Calculated properties

Al4SbP3 [P-43m], on the lattice of Al4AsP3 by RPBE => calculated band gap 0.4 eV
TiRuNiSi2 [I-4m2] by DFT (PBE) => calculated band gap 0.0 eV
Ge2Sb2O5 [No. 164] by HSEsol => calculated band gap 0.0 eV
tin monoxide, freestanding sheet, in-plane εxx = εyy = +1% by r2SCAN meta-GGA => calculated band gap 2.7 eV
Ta2CO [No. 187], under 15 GPa pressure by DFT (PBEsol) => calculated band gap 0.0 eV
cubic boron arsenide, under biaxial strain of -0.8% in the (001) plane by RPBE => calculated band gap 1.4 eV [experiment: unstrained BAs (cubic (zinc blende), F-43m): band gap 1.82 eV (single crystal, 300 K, UV-visible absorption)]
NaSb [No. 225] by AM05 => calculated band gap 0.0 eV [experiment: NaSb (monoclinic, P21/c): band gap 0.8 eV (approximate)]
h-BN [P63/mmc], -2% uniaxial strain along [11-20] by r2SCAN meta-GGA => calculated band gap 4.2 eV [experiment: unstrained BN (hexagonal, P63/mmc): band gap 6.4 eV (approximate)]